First-principles data

osmium tetroxide (I-42m) was studied in r2SCAN+rVV10, where its volume equals 15.0 Å³ per atom. When OsO4 (C2) is measured, the volume is 16.43 Å³/atom (diffraction).